{"compound": "tetragonal manganese cobalt gallium silicide Mn₃Co₆Ga₂Si", "space_group": "I4/mmm", "system": "under biaxial strain of -1% in the (001) plane", "method": "PBEsol", "magnetic moment [μB/atom]": 1.09}
{"compound": "rhombohedral indium gallium sulfide InGaS₃", "space_group": "R3c", "method": "PBEsol+D3(BJ)", "remark": "doubtful: the gap is so narrow that the bands may be inverted", "electron effective mass m* [m0]": 0.06}
{"compound": "alpha-Si3N4", "space_group": "P31c", "system": "+3% biaxial strain in the (11-20) plane", "method": "GFN1-xTB (tight binding)", "volume per atom [Å³ per atom]": 11.9, "experiment": "unstrained Si3N4 (P31c): volume = 10.49 Å³/atom (diffraction)"}
{"compound": "YRe2SiC", "space_group": "Cmcm", "system": "+1.5% uniaxial strain along [100]", "method": "PBEsol", "DOS within ~0.2 eV of EF [states/eV per atom]": 0.431, "ΔE vs. the undeformed cell [meV/atom]": 1.695, "uniaxial stress (+ tensile, − compressive) [GPa]": 2.813}
{"compound": "GeSb4Te4", "space_group": "P-3m1", "method": "LDA", "ΔEf [eV atom⁻¹]": -0.08}
{"compound": "tetragonal tin magnesium oxide SnMgO₂", "space_group": "P4mm", "method": "HSE06@PBE", "calculated energy gap [eV]": 2.27}
{"compound": "Ag2GeTe3", "space_group": "Cc", "method": "MACE-MPA-0 (machine-learned potential)", "G_VRH [GPa]": 9.33, "Hill-averaged Young's modulus [GPa]": 25.56, "Poisson's ratio νH in the Hill approximation": 0.370, "vL (polycrystal) [km s⁻¹]": 2.810, "polycrystalline transverse sound velocity [km s⁻¹]": 1.275, "elastic Debye temperature θD [K]": 134.3}
{"compound": "hexagonal ordered Hg₀.₅Cd₀.₅S", "space_group": "P6₃mc", "system": "+1.5% [0001]/[112̄0] shear strain", "method": "LDA", "ΔE vs. the undeformed cell [meV/atom]": 0.229, "shear component of the stress tensor [GPa]": 0.203}
{"compound": "PdNi7", "space_group": "Pmmm", "system": "-0.75% biaxial strain in the (001) plane", "method": "PBE", "unit-cell parameter a [Å]": 2.540, "b-axis lattice constant [Å]": 3.489, "c-axis lattice parameter [Å]": 10.30, "mass density [g/cm^3]": 9.410, "mean nearest-neighbour distance [Å]": 2.480, "shortest Ni–X distance (X in the first shell) [Å]": 2.466}
{"compound": "BaCuPbO4", "space_group": "I4mm", "system": "on the lattice of SrCuPbO4", "method": "r2SCAN", "DOS within ~0.2 eV of EF [states/eV per atom]": 0.312}
{"compound": "B2 RuTi", "space_group": "Pm3̄m", "method": "vdW-DF-cx", "remark": "doubtful", "⟨vF⟩ [10⁵ m/s]": 6.597}
{"compound": "tetragonal ordered Si₀.₇₅Sn₀.₂₅", "space_group": "P4̄m2", "system": "under biaxial strain of -0.8% in the (001) plane", "method": "LDA", "minimum optical phonon frequency ω_min at the Γ point (imaginary modes negative) [cm^-1]": 87.92}